{"formula": "Ta8Co3Ni", "sg": "P422", "xc": "DFT (PBE)", "volume [Å³ per atom]": 15.6}
{"formula": "ScAlN2", "sg": "Cm", "xc": "DFT (r2SCAN)", "formation energy from the elements [eV/atom]": -1.75}
{"formula": "Li2SiGeO5", "sg": "Cc, no. 9", "xc": "WC", "remark": "doubtful: it includes the strain energy of another functional's geometry", "formation energy from the elements [eV/atom]": -2.17}
{"formula": "B2 NiAl (110)", "sg": "Pm-3m, no. 221", "case": "thickness t = 16.4 Å", "xc": "DFT (r2SCAN)", "N(E) within ~0.2 eV of EF [states/eV per atom]": 0.482}
{"formula": "chalcopyrite CuInSe2 (110)", "case": "thickness t = 4.1 Å", "measured": "CuInSe2 (I-42d): electron affinity = 4.58 eV", "xc": "DFT (LDA)", "E_vac − E_CBM [eV]": 4.29}
{"formula": "ordered Si0.5Ge0.5 (100)", "sg": "Pmma, no. 51", "case": "9.8 Å layer with hydrogen surface passivation", "xc": "DFT (PBEsol)", "surface energy γ relative to the bulk crystal and gas-phase H2 [J/m²]": 0.261}
{"formula": "Fe5Ni3B4", "sg": "Pm, no. 6", "xc": "DFT (LDA)", "N(E) within ~0.4 eV of EF [states/eV per atom]": 0.895, "spin polarization around the Fermi energy [%]": -29.53, "largest atomic spin magnetic moment [Bohr magnetons]": 1.811}
{"formula": "NbCoSn", "sg": "I-4m2, no. 119", "case": "Pt at the Co position (PtCo), -1.5% biaxial strain in the (001) plane, 1/8 doping", "xc": "WC", "remark": "doubtful: it includes the strain energy of another functional's geometry", "substitution energy [eV]": 0.35}
{"formula": "AlBN2 (11-20)", "sg": "P3m1, no. 156", "case": "thickness t = 4.3 Å", "xc": "DFT (PBEsol)", "specific surface energy [J/m²]": 1.61}
{"formula": "C (110)", "sg": "Fd-3m, no. 227", "case": "13.8 Å layer with hydrogen surface passivation", "measured": "bulk C (diamond, Fd-3m): band gap = 5.5 eV", "xc": "vdW-DF2", "calculated bandgap energy [eV]": 2.87}
{"formula": "MoP2 (100)", "sg": "C2/m, no. 12", "case": "thickness t = 3.7 Å", "xc": "DFT (PBEsol)", "mean NN distance [Å]": 2.419, "slab thickness d between the centres of the outermost atoms [Å]": 1.855, "shortest nearest-neighbor distance [Å]": 2.418}
{"formula": "ordered Hf0.5Ti0.5O2 (010)", "sg": "P21212, no. 18", "case": "thickness t = 10.1 Å", "xc": "DFT (r2SCAN)", "mean NN distance [Å]": 1.895, "slab thickness d between the centres of the outermost atoms [Å]": 9.277, "shortest nearest-neighbor distance [Å]": 1.806}
{"formula": "ordered ZnS0.75Se0.25", "sg": "P3m1, no. 156", "case": "neutral vacancy on the S sublattice (VS) (site 2 of 3), 32 atoms per supercell, pure elements as reference", "xc": "DFT (r2SCAN)", "formation enthalpy [eV]": 4.19}
{"formula": "FeC2N2S2", "sg": "C2/m", "xc": "rev-vdW-DF2", "net magnetization [Bohr magnetons per atom]": 0.57}
{"formula": "Nb2WCN2", "sg": "P3m1", "case": "Cl substituting for C, 1 in 4", "xc": "DFT (LDA)", "remark": "doubtful: it includes the strain energy of another functional's geometry", "substitution energy [eV]": 3.21}
{"formula": "SnGeSi", "sg": "P-3m1, no. 164", "case": "Ga at the Si position (GaSi), 1/8 substitution", "xc": "DFT (PBEsol)", "N(E) within ~0.4 eV of EF [states/eV per atom]": 0.131}
{"formula": "8H-SiC", "sg": "P63mc, no. 186", "case": "P at the Si position (PSi) (site 3 of 4), 12.5% P doping", "xc": "PBE+D3", "calculated energy of the lowest unoccupied state relative to the highest occupied state [eV]": 0.000}
{"formula": "CdHgZnTe3", "sg": "Imm2", "xc": "DFT (r2SCAN)", "harmonic average of the effective mass of holes over crystal directions [m₀]": 0.134}
{"formula": "InAlPSb", "sg": "P3m1", "case": "(11-20) surface, 8.5 Å film", "xc": "DFT (PBE)", "calculated minimum vertical band gap [eV]": 1.299}
{"formula": "ordered GaP0.2As0.8 (11-20)", "sg": "R3m, no. 160", "case": "thickness t = 7.9 Å", "xc": "DFT (PBE)", "remark": "doubtful: it includes the strain energy of another functional's geometry", "specific surface energy [J/m²]": 0.56}
{"formula": "VMnN (110)", "sg": "I41md, no. 109", "case": "thickness t = 4.2 Å", "xc": "DFT (PBE)", "remark": "doubtful", "N(E) within ~0.2 eV of EF [states/eV per atom]": 0.770, "spin polarization around the Fermi energy [%]": -25.19, "largest atomic spin magnetic moment [Bohr magnetons]": 1.998}
{"formula": "ZnSb2O6 (001)", "sg": "P42/mnm, no. 136", "case": "thickness t = 14.0 Å", "xc": "DFT (PBEsol)", "specific surface energy [J/m²]": 2.10}
{"formula": "ε-Ti2N", "sg": "P42/mnm, no. 136", "case": "neutral N self-interstitial (N_i), titanium-rich, 24 atoms/cell", "xc": "DFT (PBEsol)", "formation enthalpy [eV]": 2.71}
{"formula": "BiSb3S2Te4 (010)", "sg": "Cm, no. 8", "case": "thickness t = 6.3 Å", "xc": "DFT (LDA)", "remark": "doubtful: the cells may differ in a second way, such as a distortion that only some of them made, so their differences needn't come from the stated change", "specific surface energy [J/m²]": 0.52}
{"formula": "MnP-type PdGe (010)", "case": "thickness t = 3.6 Å", "xc": "r2SCAN+rVV10", "work function [eV]": 4.95}
{"formula": "wurtzite InN", "sg": "P63mc", "case": "(10-10) surface, 12.4 Å film", "xc": "DFT (PBE)", "specific surface energy [J/m²]": 1.19}
{"formula": "PbSnSe2", "sg": "R-3m", "xc": "DFT (PBE)", "calculated bandgap energy [eV]": 0.00}
{"formula": "LaY2LuO6", "sg": "P3m1, no. 156", "xc": "B3LYP", "calculated largest energy gap near the Fermi level [eV]": 6.005, "calculated energy of the lowest unoccupied state relative to the highest occupied state [eV]": 6.005}
{"formula": "RuB2", "sg": "Pmmn", "measured": "volume = 8.97 Å³/atom (diffraction)", "xc": "DFT (PBEsol)", "volume [Å³ per atom]": 8.8}
{"formula": "Pb2SSe", "sg": "P4/mmm", "case": "(110) surface, 6.0 Å film", "measured": "bulk PbS0.5Se0.5 (alloy, Fm-3m): band gap = 0.33 eV (300 K)", "xc": "DFT (PBE)", "calculated minimum vertical band gap [eV]": 1.457}
{"formula": "theta-TaN (11-20)", "case": "thickness t = 8.8 Å", "xc": "DFT (PBE)", "remark": "doubtful: it includes the strain energy of another functional's geometry", "specific surface energy [J/m²]": 3.14}
{"formula": "ZrNbBSi", "sg": "R3m", "case": "(11-20) surface, 3.4 Å film", "xc": "RPBE", "E_vac − E_CBM [eV]": 3.96}